Computed values

| Formula | Space group | System | Functional | Remark | Result | measured |
|---|---|---|---|---|---|---|
| cubic PbIrZrLi | F-43m | - | r2SCAN | doubtful: two programs disagree under PBEsol | electron effective mass m* 0.84 m_0 | - |
| Nb2Pd | I4/mcm | - | BEEF-vdW | - | calculated VBM–CBM gap 0.00 eV | - |
| tetragonal TaScCa2O6 | P4/mmm | - | SOGGA | - | bulk modulus K 169 GPa | - |
| Ti4BN3 | R-3m | - | PBEsol | - | crystal density 5.217 g/cc; mean nearest-neighbour distance 2.124 Å; a-axis length 3.003 Å; lattice parameter c 29.88 Å; B-site bond length averaged over the 6 nearest neighbours 2.191 Å | - |
| RbPN2 | I4/mcm | - | PBEsol | - | volume per atom 20.1 Å3/atom | - |
| Zr2PbGeS6Se2 | Cm | at 4.5 GPa | rVV10 | - | lowest optical phonon frequency at Γ (imaginary shown as negative) 42.07 1/cm | - |
| A15 V3Si | Pm-3n | -3% uniaxial strain along [110] | MS-PBEl | - | volume per atom 12.8 Å3/atom | unstrained V3Si (Pm-3n): volume = 13.03 Å³/atom (diffraction) |
| trigonal CrTi2N | P-3m1 | - | r2SCAN | - | magnetic moment 0.00 μ_B/atom | - |
| CuNbVO6 | P1 | - | PBEsol | - | bulk modulus K 30 GPa | - |
| tetragonal OsLaGe3 | I4mm | - | PBEsol | - | electron-phonon resistivity at 300 K 29.4 μΩ-cm | - |
| cubic zinc dioxide | Pa-3 | -0.5% biaxial strain parallel to (110) | PBEsol | - | energy relative to the unstrained structure 0.393 meV atom⁻¹; average in-plane stress (σxx + σyy)/2 (tensile > 0) -1.310 GPa | - |
| trigonal TiHf3Se5Te3 | P3m1 | - | r2SCAN+rVV10 | - | E_form -1.27 eV/atom | - |
| In3NAsSb | P3m1 | -0.5% uniaxial strain along [1-100] | r2SCAN | - | a-axis length 4.118 Å; lattice parameter c 10.49 Å; crystal density 5.960 g/cc; mean nearest-neighbour distance 2.444 Å; minimum distance from In to its nearest neighbors 2.162 Å; d_max from In to its first coordination shell 2.742 Å | - |
| orthorhombic Sn4In2Pd3Ni3 | Imm2 | - | HSE06 | - | volume per atom 18.7 Å3/atom | - |
| orthorhombic PtK2Sb2 | Cmcm | - | PBEsol | - | volume per atom 31.3 Å3/atom | - |
| Ba3Sc4O9 | R-3m | - | PBEsol | doubtful | electron effective mass m* 1.64 m_0 | - |
| tetragonal NbLa2AsO8 | I-4m2 | - | HISS | doubtful | mh* (harmonic average over directions) 1.676 m_0 | - |
| tetragonal silver indium ditelluride | I-42d | - | PET-OMAD-S (machine-learned potential) | - | C44 22.30 GPa; ν (Hill average) 0.322; longitudinal acoustic velocity (polycrystalline average) 3.207 km s⁻¹; transverse sound velocity vt of the polycrystalline aggregate 1.644 km s⁻¹; Debye characteristic temperature from elastic data 170.7 K | longitudinal speed of sound = 3.12 km/s (at room temperature, by ultrasonic pulse-echo, on a polycrystal), transverse speed of sound = 1.5 km/s (at room temperature, by ultrasonic pulse-echo, on a polycrystal), Debye temperature = 155.9 K (extrapolated to 0 K) |
| Ba2MnZn2As2O2 | I4/mmm | +1% biaxial strain in the (001) plane | r2SCAN | - | out-of-plane strain normal to (001) -0.992 % | - |
| rhombohedral graphite (carbon) | R-3m | strained +1.12% in shear between [1-100] and [11-20] | r2SCAN+rVV10 | - | lowest optical phonon frequency at Γ (imaginary shown as negative) 881.8 1/cm | - |
| tetragonal Ga2Co | P4/mmm | - | MACE-MPA-0 (machine-learned potential) | - | E_form -0.31 eV/atom | - |
| tetragonal Zn2SnCdTe4 | I-4 | uniaxially strained by +1.5% along [001] | r2SCAN+D3(BJ)-ATM | - | energy relative to the unstrained structure 0.384 meV atom⁻¹; longitudinal stress in uniaxial tension (+) or compression (−) 0.248 GPa | - |
| MnP-type nickel monosilicide | - | uniaxially strained by -1% along [001] | PET-OMAD-S (machine-learned potential) | - | energy relative to the unstrained structure 0.333 meV atom⁻¹; longitudinal stress in uniaxial tension (+) or compression (−) -0.927 GPa | - |
| rhombohedral Cs4SSe | R-3m | - | HSE06 | - | calculated VBM–CBM gap 2.86 eV | - |